Computed values

r2SCAN run on Au2GdSi2 [I4/mmm] finished: absorption of a small sphere in water (400 to 700 nm) = 14 μm²/μm³, absorption of a small sphere in water (700 to 1350 nm) = 6.0 μm²/μm³
r2SCAN run on MoRu2 [C2/m] finished: interband ε2 (0.5 eV) = 142, interband ε2 (0.75 eV) = 95, interband ε2 (1 eV) = 67, interband ε2 (1.25 eV) = 56, interband ε2 (1.5 eV) = 46, interband ε2 (2 eV) = 39
r²SCAN+rVV10 run on vanadium diselenide [R3m] finished: energy above hull = 5 meV/atom, cohesive energy = 4.30 eV/atom, density = 5.63 g/cm³
r²SCAN+rVV10 run on Ba2OS [Pmn21] finished: hole mass (along a) = 0.50 m_e, hole mass (along b) = 1.4 m_e, hole mass (along c) = 7.3 m_e
r²SCAN+U run on NpK2I4Cl2 [C2/m] finished: energy above hull = 52 meV/atom, density = 4.06 g/cm³
r²SCAN+rVV10 run on Pd4Ba3Sb4 [Pmmm] finished: reflectance (450 nm) = 38 %, reflectance (550 nm) = 38 %, reflectance (633 nm) = 37 %, reflectance (650 nm) = 38 %
r²SCAN+U run on SrCeVO4 [I4mm] finished: quadrupole coupling size (V) = 5.13 MHz, highest NQR line (V) = 1.10 MHz
r²SCAN+U run on Sr2FeTaO6 [Fm-3m] finished: volume = 13 Å³/atom [expt.: Sr2FeTaO6 (P21/c): volume = 12.57 Å³/atom (diffraction)]
r2SCAN run on Sn4AlAu5 [P-1] finished: volume = 22 Å³/atom
r²SCAN shifted to the HSE06 gap run on HoDy2Na3S6 [C2/m] finished: refractive index at long wavelengths = 2.21, electronic permittivity = 4.90, refractive index at 589 nm = 2.32, birefringence at long wavelengths = 0.114, birefringence at 589 nm = 0.141, Abbe number = 16
r²SCAN+rVV10 shifted to the HSE06 gap run on C4H16B5NO11 [P1] finished: onset of direct absorption at 1 per μm = 8.26 eV, calculated onset above band gap = 1.00 eV, onset of direct absorption at 10 per μm = 9.09 eV, direct absorption at 589 nm = 0.00 per μm, efficiency of an ideal solar cell 0.5 μm thick by direct absorption = 0.0 %
r2SCAN run on Sc6PtS4 [Cmcm] finished: shear modulus = 56.6 GPa, Young's modulus = 143 GPa, Poisson ratio = 0.27, density = 4.79 g/cm³, hydrostatic bulk modulus = 102 GPa, universal anisotropy index = 0.28
r2SCAN run on Sn4PdIr3Ba2 [P-4m2] finished: resistivity times mean free path along worst axis = 66.7 ×10⁻¹⁶ Ω m²
r²SCAN+rVV10 run on La4GeSbTe2 [P2/m] finished: unscreened plasma energy of free electrons = 3.06 eV, least unscreened plasma energy over polarisations = 3.00 eV, lowest plasmon = 0.84 eV, width of clear window above plasmon = 0.11 eV, sunlight absorbed by an opaque piece = 65 %, daylight through a 10 nm film = 46 %
HSE06 run on Ca2PbCoCl8 [P2/m] finished: sizes of the largest moments within atomic spheres (Co) = 2.71 μB
r²SCAN shifted to the HSE06 gap run on AuCs2BrF8 [Immm] finished: refractive index at long wavelengths = 1.64, electronic permittivity = 2.68, refractive index at 589 nm = 1.66, birefringence at long wavelengths = 0.257, birefringence at 589 nm = 0.277, Abbe number = 42
r²SCAN+U run on Co3Mg2O8 [P63mc] finished: calculated least direct gap = 1.40 eV
r2SCAN run on Ti8FeZn3 [P4/mmm] (remark: metallic, and in good metals electrons carry most of the heat) finished: bulk over shear modulus = 2.08, longitudinal sound speed = 6.16 km/s, transverse sound speed = 3.34 km/s, mean sound speed = 3.72 km/s, Debye temperature = 444 K, minimum lattice thermal conductivity = 1.1 W/(m K)
r2SCAN run on Ga9Mg2Sr3 [Immm] finished: mean Bader charge (Sr) = 1.30 e, mean Bader charge (Mg) = 1.46 e, mean Bader charge (Ga) = -0.76 e
r2SCAN run on Y3Sc3CoIn2 [P-62m] finished: electrons per atom (filled shells, In 5s) = 1.2, band centre from the Fermi level (filled shells, In 5s) = -5.59 eV, electrons per atom (filled shells, In 5p) = 2.7, band centre from the Fermi level (filled shells, In 5p) = -1.55 eV
r2SCAN run on Pd5Sr2Si3 [Ibam] finished: resistivity times mean free path along worst axis = 37.6 ×10⁻¹⁶ Ω m²
r2SCAN run on LuSeF [Pnma] finished: electron mass (along a) = 0.68 m_e, electron mass (along b) = 2.1 m_e, electron mass (along c) = 22 m_e
HSE06 run on CaSbO2At [Cmcm] finished: calculated least direct gap = 3.60 eV, calculated band gap with spin-orbit coupling = 2.62 eV, calculated least direct gap with spin-orbit coupling = 2.82 eV
r2SCAN run on TlCuTcF6 [P312] finished: electron effective mass = 20.00 m_e